[vdW-DF-C09] Ba₂RuTaO₆ [Fm3̄m, cubic]: density of states within about 0.2 eV of the Fermi level = 0.394 states/eV per atom, spin polarisation near the Fermi level = -57.96 %, largest spin moment on one atom = 0.624 μB
[DFT (LDA)] Sn₂WMoS₈ [Pmm2, orthorhombic], [100] axis strained uniaxially by +1.5%: density of states within about 0.4 eV of the Fermi level = 0.327 states/eV per atom
[DFT-PBE] InBNP [P3m1]: volume = 14.1 Å³ per atom
[MACE-MPA-0 (machine-learned potential)] Cs₂FeCdGe₆N₆ [Fm3̄m, cubic]: energy of formation = 0.65 eV per atom
[DFT (LDA)] RuNiSi2 [P21] (remark: doubtful: it includes the strain energy of another functional's geometry): energy of formation = -0.68 eV per atom
[HSE06@PBE] Y3TlZnP4 [P-43m], at 3 GPa: calculated smallest direct gap = 2.128 eV
[DFT-PBE] K4Li2AsP [Amm2], -1.5% biaxial strain in the (001) plane: lattice constant a = 5.848 Å, lattice constant b = 9.878 Å, lattice constant c = 8.096 Å, density = 1.961 g/cm³, mean distance to the nearest neighbour = 2.876 Å, shortest distance from Li to its first shell of neighbours = 2.397 Å
[SevenNet-l3i5 (machine-learned potential)] Mn₂O₃ [Ia3̄, cubic]: volume = 11.1 Å³ per atom [observed: volume 10.44 Å³/atom (diffraction)]
[PET-OMAD-S (machine-learned potential)] LaIrP [I4₁md, tetragonal], -2.25% isotropic strain within the (110) plane: volume = 20.0 Å³ per atom
[DFT-PBEsol] Sn3S2Se [Immm], on the lattice of Pb3S2Se: lowest optical phonon at the zone centre (negative if imaginary) = -86.88 cm⁻¹
[r2SCAN+rVV10] VSiC₂ [P3m1, trigonal], +1.6% isotropic strain within the (0001) plane: density of states within about 0.2 eV of the Fermi level = 0.338 states/eV per atom
[EAM (force field)] TiCo4Al [F-43m]: longitudinal speed of sound in a polycrystal = 5.772 km/s, transverse speed of sound in a polycrystal = 3.021 km/s, elastic Debye temperature = 424.9 K
[WC] TiMo₂ReS₈ [P3m1, trigonal], (0001) in-plane biaxial strain of +3%, no out-of-plane cell relaxation (remark: doubtful): density of states within about 0.4 eV of the Fermi level = 0.289 states/eV per atom
[GFN1-xTB (tight binding)] beta-Ga₂O₃ [C2/m, monoclinic], +0.75% isotropic strain within the (010) plane: volume = 11.3 Å³ per atom [observed: unstrained Ga2O3 (C2/m): volume 10.44 Å³/atom (273 K, diffraction)]
[MACE-MPA-0 (machine-learned potential)] ScNbO₄ [P4̄m2, tetragonal]: volume = 10.9 Å³ per atom
[mBJ] Ge₂ZrTiO₆ [P4/mmm, tetragonal]: mean electron mass = 0.34 electron masses
[revPBE] Zr₂TaTiSi₄ [Pm, monoclinic]: density of states within about 0.2 eV of the Fermi level = 0.426 states/eV per atom
[DFT-PBE] ScGa₂AlO₆ [R3, rhombohedral] (remark: without LO-TO splitting): top optical phonon = 656 cm⁻¹
[PET-OMAD-S (machine-learned potential)] Ga₃PBiSb [P3m1, trigonal]: shear modulus (Hill average) = 24.26 GPa, Young's modulus (Hill average) = 62.84 GPa, elastic constant C11 = 85.57 GPa, elastic constant C12 = 35.13 GPa, elastic constant C13 = 29.57 GPa, elastic constant C33 = 101.5 GPa
[PET-OMAD-S (machine-learned potential)] InSc₃AlN₅ [Cm, monoclinic]: shear modulus (Hill average) = 125.8 GPa, Young's modulus (Hill average) = 312.5 GPa, Poisson's ratio (Hill average) = 0.243, longitudinal speed of sound in a polycrystal = 8.366 km/s, transverse speed of sound in a polycrystal = 4.877 km/s, elastic Debye temperature = 726.6 K
[DFT (LDA)] MoSnS4 [P-6m2]: volume = 18.8 Å³ per atom
[DFT-PBE] YSc₂InN₄ [I4/mmm, tetragonal]: lowest optical phonon at the zone centre (negative if imaginary) = 52.46 cm⁻¹
[DFT-PBEsol] ScTaO₄ [Pnc2, orthorhombic], [001] axis strained uniaxially by -0.8%: lowest optical phonon at the zone centre (negative if imaginary) = 132.3 cm⁻¹
[SevenNet-l3i5 (machine-learned potential)] Ba₂PbSnO₆ [P4/mmm, tetragonal]: lowest optical phonon at the zone centre (negative if imaginary) = -66.21 cm⁻¹
[DFT-PBE] SnWO₅ [Pm, monoclinic], +1.6% isotropic strain within the (001) plane (remark: doubtful): mean electron mass = 0.58 electron masses
[DFT-HSE06] CsMnI₃ [P6₃/mmc, hexagonal], (0001) in-plane biaxial strain of +3%, no out-of-plane cell relaxation (remark: doubtful: the step to a band edge, which was taken from another method's bands, may not hold here): calculated band gap = 3.97 eV
[DFT-PBE] PdPtGeSi [Pm, monoclinic]: mean distance from the Pd site to its 10 nearest neighbours = 2.734 Å
[PBE+U] Rb₄CaNi₃F₁₂ [R3̄m, rhombohedral]: net moment = 0.30 μB per atom
[HSE06@PBE] InAlN₂ [P3m1, trigonal]: calculated smallest direct gap = 1.783 eV [observed: Al0.5In0.5N (alloy, wurtzite, P63mc): optical gap 2.56 eV (film, sputtered on sapphire, degenerate n-type 10^20-10^21 cm-3, Burstein-Moss shifted)]
[rev-vdW-DF2] PbGeO₂ [Cmc2₁, orthorhombic]: density = 7.823 g/cm³, mean distance to the nearest neighbour = 1.996 Å, lattice constant a = 4.871 Å, lattice constant b = 5.042 Å, lattice constant c = 10.78 Å, mean distance from the Pb site to its 4 nearest neighbours = 2.461 Å
[DFT-PBE] Mg₂Pb₂SeTe₃ [Fmm2, orthorhombic]: volume = 39.7 Å³ per atom
[DFT (LDA)] In₂Al₂GaP₅ [C2, monoclinic], with the lattice vectors of In₂Al₂GaAs₅: calculated smallest direct gap = 0.911 eV